Simulation summary

As measured, unstrained K (Im-3m) has a resistivity of 7.2 μΩ cm (295 K, residual resistivity subtracted).
Task: estimate the DFT (PBEsol) result for K (Im-3m) (+2% uniaxial strain along [110], other dimensions held).
Answer: phonon-limited resistivity at 300 K 6.6 μΩ cm

When unstrained Mg3Bi2 (P-3m1) is measured, the shear modulus is 13.4 GPa (resonant ultrasound spectroscopy) and the Young's modulus is 36 GPa (by resonant ultrasound spectroscopy).
Q: What does DFT (PBEsol) give for Mg3Bi2 (trimagnesium dibismuthide) (P-3m1, No. 164) (in the Mg3Sb2 lattice)?
A: The shear modulus (Hill average) is 20.48 GPa, the Young's modulus (Hill average) is 54.39 GPa, the elastic constant C11 is 80.15 GPa, the elastic constant C12 is 46.60 GPa, the elastic constant C13 is 32.94 GPa and the elastic constant C33 is 88.43 GPa.

Q: What does DFT (PBEsol) give for hcp Cd (P63/mmc) (-0.8% uniaxial strain along [0001])?
A: The resistivity times mean free path, ρλ (in the basal plane) is 12.21 10⁻¹⁶ Ω m² and the resistivity times mean free path, ρλ (along c) is 11.21 10⁻¹⁶ Ω m².

Q: What does PET-OMat-S (machine-learned potential) give for TiCoAg2 (P4mm)?
A: The lowest optical phonon at the zone centre (negative if imaginary) is 91.62 cm⁻¹.

When GaP (F-43m) is measured, the band gap is 2.25 eV (zincblende, 300 K).
Task: estimate the GW (G0W0@PBEsol) result for cubic gallium monophosphide.
Answer: calculated band gap 2.05 eV

In the lab, unstrained CdTe (F-43m) shows a band gap of 1.5 eV (bulk).
Q: What does GW (G0W0@PBE) give for zincblende cadmium(II) telluride (+0.5% isotropic strain within the (001) plane)?
A: The calculated smallest direct gap is 1.345 eV.

Q: What does vdW-DF-C09 give for Mg4TeSe3 (Cm) (remark: doubtful: it includes the strain energy of another functional's geometry)?
A: The formation energy is -1.16 eV per atom.

When unstrained CdS (F-43m) is measured, the volume is 24.81 Å³/atom (diffraction).
Q: What does DFT (PBE) give for zinc-blende CdS (F-43m) (-2.25% biaxial strain in the (111) plane)?
A: The volume is 25.2 Å³ per atom.

Experimentally, ZnTe (F-43m) has a volume of 28.22 Å³/atom (diffraction).
Task: estimate the PET-OMat-S (machine-learned potential) result for ZnTe (F-43m).
Answer: volume 29.5 Å³ per atom

Task: estimate the PET-MAD-S 1.6 (machine-learned potential) result for GaAlN2 (R-3m, No. 166) (under uniaxial strain of +0.8% in the [0001] direction).
Answer: volume 8.8 Å³ per atom

As measured, unstrained KTaO3 (perovskite, Pm-3m) has a band gap of 3.6 eV.
Q: What does GLLB-SC give for cubic potassium metatantalate (under uniaxial strain of -1.5% in the [001] direction)?
A: The calculated band gap is 4.44 eV.

Task: estimate the DFT (r2SCAN) result for Nb2AlC MAX phase (-4.5% isotropic strain within the (10-10) plane).
Answer: density of states within about 0.2 eV of the Fermi level 0.340 states/eV per atom, energy relative to the unstrained cell 72.53 meV/atom and mean in-plane stress, positive in tension -18.54 GPa

Q: What does DFT (PBEsol) give for InBN2 (P-4m2, No. 115)?
A: The bulk modulus is 220 GPa.

Task: estimate the rigid-ion Morse (force field) result for tetragonal germanium(IV) oxide (+1% isotropic strain within the (001) plane).
Answer: energy relative to the unstrained cell 2.828 meV/atom and mean in-plane stress, positive in tension 4.701 GPa

Task: estimate the EAM (force field) result for TaWMoAl (F-43m, No. 216).
Answer: volume 16.9 Å³ per atom

Q: What does DFT (r2SCAN) give for AgMgPdSn (F-43m, No. 216)?
A: The density of states within about 0.2 eV of the Fermi level is 0.240 states/eV per atom and the mean Fermi velocity is 11.66 10⁵ m/s.

Q: What does DFT (PBEsol) give for HfWN (P3m1, No. 156)?
A: The calculated band gap is 0.00 eV.

Q: What does DFT (LDA) give for NiAl3 (P-6m2)?
A: The density of states within about 0.2 eV of the Fermi level is 0.418 states/eV per atom.

Task: estimate the PET-OMat-S+D3(BJ) (machine-learned potential) result for YScGaN3 (P3m1).
Answer: shear modulus (Hill average) 75.28 GPa, Young's modulus (Hill average) 198.7 GPa, elastic constant C11 328.7 GPa, elastic constant C12 133.5 GPa, elastic constant C13 91.55 GPa and elastic constant C33 359.2 GPa

Task: estimate the DFT (LDA) result for NbRuSi (F-43m, No. 216).
Answer: formation energy -0.32 eV per atom

As measured, AlN (P63mc) has a band gap of 6.1 eV (direct).
Q: What does GW (G0W0@PBE) give for wurtzite aluminium nitride (P63mc, No. 186)?
A: The calculated band gap is 5.77 eV.

Q: What does SCAN give for BeZnS2 (P-4m2, No. 115) (under uniaxial strain of -1.2% in the [001] direction) (remark: doubtful)?
A: The electron effective mass is 0.40 electron masses.

Measurements on YTl (Pm-3m) find a volume of 26.39 Å³/atom (diffraction).
Q: What does DFT (LDA) give for B2 YTl?
A: The volume is 25.0 Å³ per atom.

Q: What does DFT (r2SCAN) give for AlB2-type tantalum diboride (P6/mmm, No. 191)?
A: The density of states within about 0.2 eV of the Fermi level is 0.330 states/eV per atom and the mean Fermi velocity is 8.981 10⁵ m/s.